DFT results

Compound, Symmetry, Case, Method, Remark, Result, experiment
K2AlInTe4, I-42m, -, PBE+D3(BJ), -, E_form -0.76 eV per atom, -
Au, -, "(110) slab, 17.3 Å film", PW91, -, electronic density of states near the Fermi level (within about 0.2 eV) 0.283 states/eV per atom, -
Hf2ZrS6, R-3, "freestanding sheet, 2 layers", optB86b-vdW, -, CBM depth below vacuum 5.41 eV, -
W2Mo5, C2/m, "(110) slab, 13.0 Å film", DFT-PBE, -, E_surf 3.08 J/m^2, -
CuPt-ordered In0.5Ga0.5Sb, -, "(11-20) slab, 6.8 Å film", DFT-PBE, -, E_vac − E_VBM 4.61 eV, -
Cd6SSe5, Cm, "neutral selenium vacancy (site 5 of 5), 24-atom cell", HSE06@PBE, -, calculated widest band gap in the vicinity of the Fermi level 1.721 eV; calculated ε(lowest unoccupied) − ε(highest occupied) 1.721 eV, -
SnC, P3m1, "(11-20) slab, 3.5 Å film", PET-OMat-S (machine-learned potential), -, E_surf 0.69 J/m^2, -
In2PAs, R3m, "(11-20) surface, 10.6 Å film", r2SCAN+D4, -, calculated Eg 1.21 eV, -
TiMoAl4, Amm2, "Si substituting for Al (site 3 of 4), 1 in 24", DFT-PBEsol, -, electronic density of states near the Fermi level (within about 0.4 eV) 0.605 states/eV per atom, -
Li2AgAl, F-43m, "lead at the aluminum position, 1 in 8", DFT-PBEsol, -, lattice parameter along the a axis 6.279 angstrom; mean distance between the dopant and its 8 nearest neighbours 2.820 angstrom; volume change per atom 2.628 %, -
CsScW2O8, P-3m1, -, DFT-r2SCAN, -, calculated Eg 4.64 eV, -
MgSiN2, P3m1, "(11-20) slab, 7.8 Å film", HSE06@PBE, -, calculated Eg 2.98 eV, bulk MgSiN2 (Pna21): band gap = 5.6 eV (X-ray emission and absorption)
CrSBr, Pmmn, -, DFT (LDA), -, maximum spin magnetic moment on a single atom 2.711 μ_B, "ordered moment = 3.09 μB (for Cr, at 1.8 K, by neutron diffraction, on a powder)"
MgO, -, "(110) slab, 22.3 Å film", PBE+D3(BJ), doubtful: it includes the strain energy of another functional's geometry, E_surf 2.85 J/m^2, "MgO (Fm-3m): mean surface energy = 1 J/m² (298 K, in vacuum or inert gas)"
GeHf5N8, Pm, "C substituting for N (site 4 of 8), 6.25% C", DFT-PBEsol, -, total spin magnetic moment of the cell 1 μ_B; maximum spin magnetic moment on a single atom 0.369 μ_B, -
PbHgTe2, R3m, "freestanding sheet, 1 layer", HSE06@PBE, doubtful, E_vac − E_VBM 5.60 eV, -
Mg3Zn2CdTe6, Cm, -, PET-OMat-S (machine-learned potential), -, mean atomic volume 33.1 A^3/atom, -
ordered In0.5Ga0.5As, Cm, "(010) slab, 6.2 Å film", DFT-PBEsol, -, E_surf 0.63 J/m^2, -
Re3Se4Cl, P-1, "freestanding sheet, 1 layer", DFT (LDA), -, calculated Eg 1.18 eV, "bulk Re3Se4Cl (P-1): optical gap = 1.48 eV (indirect, exfoliated multilayer flakes)"
ordered Ga0.5Al0.5As0.5Sb0.5, P3m1, "(11-20) slab, 8.5 Å film", DFT-PBE, -, average nearest-neighbor distance ⟨dNN⟩ 2.518 angstrom; height difference between the highest and lowest nuclei in the film 7.261 angstrom; shortest nearest-neighbor distance 2.439 angstrom, -
HfSnS2Se2, Pm, -, PET-OMat-S+D3(BJ) (machine-learned potential), -, lowest optical-branch frequency at the BZ center (negative for an imaginary mode) 52.11 cm^-1, -
alpha-MnTe, P63/mmc, "(10-10) surface, 7.3 Å film", DFT (LDA), not the ground state; doubtful: it includes the strain energy of another functional's geometry, E_surf 0.74 J/m^2, -
ordered WSe1.5Te0.5, P3m1, -, PBE0@PBE, -, calculated widest band gap in the vicinity of the Fermi level 1.947 eV; calculated ε(lowest unoccupied) − ε(highest occupied) 1.947 eV, -
SrCu2Sb2, P4/nmm, "(100) slab, 6.9 Å film", vdW-DF, -, electronic density of states near the Fermi level (within about 0.2 eV) 0.507 states/eV per atom, -
Ga3AsP2O12, C2, -, DFT (LDA), -, E_form -2.23 eV per atom, -
MgSiAs2, P3m1, -, PET-OMat-S (machine-learned potential), -, lowest optical-branch frequency at the BZ center (negative for an imaginary mode) 63.72 cm^-1, -
ordered Hf0.5Zr0.5O2, P-4m2, -, DFT-PBEsol, -, lattice parameter along the a axis 3.569 angstrom; unit-cell parameter c 5.154 angstrom, -
CrFeSeTe, P3m1, "(11-20) slab, 7.7 Å film", DFT-PBEsol, -, electronic density of states near the Fermi level (within about 0.2 eV) 0.802 states/eV per atom; spin polarisation of the electronic states near the Fermi level -31.39 %; maximum spin magnetic moment on a single atom 2.617 μ_B, -
ordered NiGe0.5Si0.5, Pmc2_1, -, DFT-PBE, doubtful: it includes the strain energy of another functional's geometry, E_form -0.38 eV per atom, -
NiAs2, Fm-3m, -, PET-OMat-S (machine-learned potential), -, mean atomic volume 17.0 A^3/atom, NiAs2 (Pnnm): volume = 16.29 Å³/atom (diffraction)
CoNiCu, Imm2, "(010) slab, 3.6 Å film", DFT-PBE, -, E_surf 2.02 J/m^2, -
ordered InGa0.5Al0.5S3, R3, -, PET-OMat-S (machine-learned potential), -, E_form -0.63 eV per atom, -